Simulation summary

Formula  Space group  System  expt.  Functional  Remark  Result
orthorhombic Sc3Hf2AlRh6  Immm  -  -  TM  -  density of states within about 0.4 eV of the Fermi level 0.589 states/eV per atom
Pb2Ge3Si3  Pm  -  -  DFT (LDA)  -  density of states within about 0.4 eV of the Fermi level 0.130 states/eV per atom
tetragonal TiTaS  P4/nmm  -  -  BEEF-vdW  -  density of states within about 0.4 eV of the Fermi level 0.575 states/eV per atom
tetragonal TiZrSb  I4/mmm  -  -  DFT (r2SCAN)  -  density of states within about 0.4 eV of the Fermi level 0.866 states/eV per atom; highest zone-centre vibration of the computed cell 268.7 cm⁻¹
monoclinic Y6C2NO3  C2/m  -  -  r2SCAN+SOC  -  density of states within about 0.4 eV of the Fermi level 0.135 states/eV per atom
monoclinic Mg6Ga3Si2Ge  C2  -2.4% biaxial (001) strain at constant perpendicular cell length  -  PBEsol+D3(BJ)  -  density of states within about 0.4 eV of the Fermi level 0.215 states/eV per atom
antiperovskite tetracobalt nitride  -  -  Co4N (Pm-3m): ordered moment = 1.75 μB (film, for Co, 17 K, polarised neutron reflectivity at 0.5 T)  r2SCAN+rVV10  -  density of states within about 0.4 eV of the Fermi level 0.864 states/eV per atom; spin polarisation near the Fermi level -78.75 %; largest spin moment on one atom 2.104 μB
monoclinic ScInTe2  C2/m  -  -  MS2  -  density of states within about 0.4 eV of the Fermi level 0.319 states/eV per atom
Sn3MoS6Se2  P3m1  -  -  DFT (LDA)  -  density of states within about 0.4 eV of the Fermi level 0.239 states/eV per atom
cubic Mg4P6Sb12S  I-43m  -  -  DFT-PBEsol  -  density of states within about 0.4 eV of the Fermi level 0.446 states/eV per atom
orthorhombic IrSi2  Cmce  -  -  rVV10  -  density of states within about 0.4 eV of the Fermi level 0.285 states/eV per atom
orthorhombic CaCdGa3  F222  -  -  DFT (r2SCAN)  -  density of states within about 0.4 eV of the Fermi level 0.217 states/eV per atom
trigonal GaAl5N5P  P3m1  +3% biaxial (0001) strain at constant perpendicular cell length  -  WC  -  density of states within about 0.4 eV of the Fermi level 0.061 states/eV per atom
tetragonal LaInSc2Te2  P4mm  -  -  vdW-DF2  -  density of states within about 0.4 eV of the Fermi level 1.157 states/eV per atom
tetragonal Ta8CuRuRh2  I4/mmm  fixed Zr8CuRuRh2 cell  -  SOGGA11  -  density of states within about 0.4 eV of the Fermi level 1.159 states/eV per atom
hexagonal Hf2Zr3NbN6  P-6m2  -  -  DFT (LDA)  -  density of states within about 0.4 eV of the Fermi level 0.300 states/eV per atom
cubic MgY3O  Pm-3m  -  -  HISS  -  density of states within about 0.4 eV of the Fermi level 0.437 states/eV per atom; shear modulus (Hill average) 55.65 GPa; Young's modulus (Hill average) 134.1 GPa; highest zone-centre vibration of the computed cell 355.5 cm⁻¹; Poisson's ratio (Hill average) 0.205; longitudinal speed of sound in a polycrystal 5.761 km/s
cubic Co4MnFe3  Im-3m  -  -  hybrid DFT (HSE06)  -  density of states within about 0.4 eV of the Fermi level 0.164 states/eV per atom; spin polarisation near the Fermi level 17.19 %; shear modulus (Hill average) 122.7 GPa; Young's modulus (Hill average) 292.8 GPa; highest zone-centre vibration of the computed cell 320.0 cm⁻¹; largest spin moment on one atom 3.653 μB
monoclinic B4N2AsP  Pm  -  -  DFT-PBEsol  -  density of states within about 0.4 eV of the Fermi level 0.046 states/eV per atom; shear modulus (Hill average) 174.3 GPa; Young's modulus (Hill average) 411.5 GPa; highest zone-centre vibration of the computed cell 1012 cm⁻¹; Poisson's ratio (Hill average) 0.180; Vickers hardness (empirical estimate) 26.32 GPa
Ti4ZrMo3C4  R3m  -  -  hybrid DFT (HSE06)  -  density of states within about 0.4 eV of the Fermi level 0.614 states/eV per atom
monoclinic Fe6Co4NiPd  C2/m  -  -  PBEsol+SOC  -  density of states within about 0.4 eV of the Fermi level 0.985 states/eV per atom; largest spin moment on one atom 2.683 μB; largest orbital moment on one atom, in size 0.069 μB
tetragonal SrCaMnSeO6  I-4  -  -  optB88-vdW+U  not the ground state  density of states within about 0.4 eV of the Fermi level 0.100 states/eV per atom; spin polarisation near the Fermi level 17.74 %; largest spin moment on one atom 3.236 μB
tetragonal Ba5SrZn2  I4/mmm  -  -  DFT-PBEsol  -  density of states within about 0.4 eV of the Fermi level 1.204 states/eV per atom; shear modulus (Hill average) 9.96 GPa; Young's modulus (Hill average) 24.13 GPa; highest zone-centre vibration of the computed cell 104.3 cm⁻¹; energy of mixing from Sr3Zn and Ba3Zn in the P4/mmm structure -1.667 meV/atom; Poisson's ratio (Hill average) 0.211
rhombohedral Ge3Bi2SeTe5  R3m  -  -  HSE03  -  density of states within about 0.4 eV of the Fermi level 0.212 states/eV per atom
trigonal GeSi5C5Sn  P3m1  at 5 GPa  -  BLYP  -  density of states within about 0.4 eV of the Fermi level 0.116 states/eV per atom
orthorhombic MgCu2O3  Pmmn  -  -  vdW-DF-cx  -  density of states within about 0.4 eV of the Fermi level 0.360 states/eV per atom
tetragonal Ti6Mo2CuNi3  I4mm  -  -  DFT (r2SCAN)  -  density of states within about 0.4 eV of the Fermi level 1.036 states/eV per atom; highest zone-centre vibration of the computed cell 293.9 cm⁻¹
Na2LiO9  Imm2  -  -  DFT-PBEsol  -  density of states within about 0.4 eV of the Fermi level 0.259 states/eV per atom; shear modulus (Hill average) 13.70 GPa; Young's modulus (Hill average) 35.80 GPa; highest zone-centre vibration of the computed cell 1081 cm⁻¹; energy of mixing from LiO3 and NaO3 in the Imm2 structure -5.613 meV/atom; Poisson's ratio (Hill average) 0.307
cubic SnSTe  F-43m  -  -  DFT (r2SCAN)  -  density of states within about 0.4 eV of the Fermi level 0.268 states/eV per atom
triclinic BaSrZnCd3Al2Si2  P1  -  -  r2SCAN+D3(BJ)  -  density of states within about 0.4 eV of the Fermi level 0.256 states/eV per atom; energy of mixing from Sr2ZnCd3Al2Si2 and Ba2ZnCd3Al2Si2 in the C2 structure 4.666 meV/atom
hexagonal Nb2IrAl3  P63/mmc  -  -  r2SCAN+rVV10  -  density of states within about 0.4 eV of the Fermi level 0.511 states/eV per atom
orthorhombic Sr2Au2PSb  Amm2  -  -  DFT-PBEsol  -  density of states within about 0.4 eV of the Fermi level 0.287 states/eV per atom; highest zone-centre vibration of the computed cell 240.1 cm⁻¹